compound, symmetry, case, method, remark, theoretical Eg^dir [eV], measured
rhombohedral ordered InAs0.4Sb0.6, R3m, "(11-20) facet, 9.0 Å film", DFT-HSE06, -, 1.325, "bulk InAs0.4Sb0.6 (alloy, F-43m): optical gap 0.1 eV (298 K, approximate composition of gap minimum; may be raised by Moss-Burstein shift, optical absorption)"
ScInO3, R-3, "(10-11) surface, 13.2 Å film", DFT-HSE06, -, 4.133, -
LiGaS2, I-42d, "(110) surface, 8.0 Å film", HSE06@PBE, -, 3.846, "bulk LiGaS2 (orthorhombic Pna21): band gap 4.15 eV (single crystal, optical absorption)"
rhombohedral NaBiF4, R-3m, "(11-20) facet, 6.0 Å film", rSCAN, -, 4.220, -
tetragonal ordered Si0.5Ge0.5, I-4m2, "(100) facet, 7.9 Å film, hydrogen-capped", DFT-HSE06, -, 1.840, -
Ruddlesden-Popper Ba2PbO4, I4/mmm, "(001) facet, 13.3 Å film", optB88-vdW, -, 1.600, -
fluorite CdF2, Fm-3m, -, RPBE, -, 3.623, smallest direct gap 8.4 eV
cubic NaLiSiH6, F-43m, "(110) facet, 7.5 Å film", DFT-r2SCAN, -, 2.264, -
InN, -, "(10-10) facet, 15.3 Å film", DFT-HSE06, -, 0.820, bulk InN (P63mc): band gap 0.7 eV (photoluminescence)
Cs2PtC2, P-3m1, -, HSE06@PBE, -, 2.099, -
orthorhombic Cu2GeSe3, -, "(100) facet, 4.0 Å film", PBE+D3(BJ), -, 0.538, bulk Cu2GeSe3 (Imm2): band gap 0.8 eV (thermal gap)
rhombohedral ordered Ga0.5Al0.5Sb, R3m, -, HSE06@PBE, -, 0.643, -
orthorhombic In2GaAs3, Imm2, "(100) facet, 8.4 Å film", HSEsol, -, 1.620, -
alpha-cristobalite SiO2, P41212, "(001) facet, 10.6 Å film", DFT-PBE, -, 3.661, "bulk SiO2 (P42/mnm): optical gap 8.75 eV (single crystal, 290 K, optical absorption threshold)"
trigonal ordered InSe0.5S0.5, P-3m1, "sheet, 3 layers", DFT-HSE06, -, 1.837, -
ordered InP0.5Sb0.5, -, "(11-20) film, about 9 Å thick ({110} on the underlying cubic axes), with As for the outermost Sb", DFT-HSE06, -, 1.534, -
orthorhombic ordered Si1.5Ge0.5C, C2221, "(110) facet, 9.1 Å film", HSE06@PBE, -, 1.363, -
monoclinic ordered Cd0.5Hg0.5Cl2, C2/m, "sheet, 1 layer", HSEsol, -, 3.955, -
orthorhombic CdHgZnTe3, Imm2, "(010) facet, 6.9 Å film", HSE06@PBE, -, 1.817, -
BN, P-6m2, "sheet, 3 layers", DFT (LDA), -, 4.364, "BN (hexagonal (layered), P63/mmc): smallest direct gap 6.42 eV (film, 300 K, photocurrent excitation spectroscopy)"
ScSbSTe2, Cm, "sheet, 2 layers", HSEsol, "doubtful: the step to a band edge, which was taken from another method's bands, may not hold here", 0.646, -
Zn2SSe, R3m, "(11-20) surface, 7.8 Å film", r2SCAN+rVV10, -, 2.711, -
CdZnSeTe, R3m, "(11-20) surface, 12.7 Å film", PBE0+D3(BJ)-ATM, -, 2.688, -
2H-MoTe2, -, "sheet, 3 layers", HSE06@PBE, -, 1.573, bulk MoTe2 (P63/mmc): smallest direct gap 1.06 eV (spectroscopic ellipsometry)
monoclinic ordered Hf0.5Zr0.5S2, C2/m, "sheet, 1 layer", DFT-HSE06, -, 1.941, -
orthorhombic CaMgF4, Cmmm, -, HSE06@PBE, -, 8.874, -
WMo2S6, Cm, "sheet, 2 layers", DFT-PBEsol, -, 1.138, -
monoclinic RbBiO2, C2/c, "(001) facet, 10.1 Å film", r2SCAN+D3(BJ), -, 2.409, -
orthorhombic PbO, Pmn21, "sheet, 3 layers", HSE06@PBE, "doubtful: the k-points may have missed a band edge, or a crossing of bands", 2.932, "bulk PbO (P4/nmm): smallest direct gap 2.84 eV (300 K, optical absorption)"
monoclinic SnSSe, Cm, -, DFT (LDA), -, 0.761, -
Al2O3, -, "(0001) film, about 9 Å thick", PBE0@PBE, -, 7.323, -
rhombohedral ordered PbS0.5Se0.5, R-3m, -, DFT-HSE06, -, 0.898, "PbS0.5Se0.5 (alloy, Fm-3m): band gap 0.33 eV (300 K)"